Formula, Symmetry, Case, Theory, Remark, Highest Γ-point phonon frequency [cm-1], expt.
CsCl-type LiAg, Pm-3m, "+2% biaxial strain parallel to (110), zero out-of-plane strain", DFT-r2SCAN, without LO-TO splitting, 314, -
half-Heusler ScNiSb, -, -, DFT-PBEsol, without LO-TO splitting, 247, -
α-Ta2C, P-3m1, at 6 GPa, DFT-PBEsol, without LO-TO splitting, 683, -
cubic palladium silicide, Fm-3m, -, DFT (LDA), without LO-TO splitting, 334, -
rock salt calcium oxide, Fm-3m, P = 20 GPa, DFT-PBEsol, without LO-TO splitting, 368, CaO (Fm-3m) at ambient pressure: highest zone-centre phonon = 295 cm⁻¹ (infrared dielectric response)
CdMgTe2, R3m, -, PET-OMAD-S (machine-learned potential), without LO-TO splitting, 245, -
ZrTiN2, P-6m2, -, DFT-r2SCAN, without LO-TO splitting, 665, -
D022 tantalum trialuminide, -, -3.6% biaxial strain parallel to (110), PET-OMAD-S (machine-learned potential), without LO-TO splitting, 418, -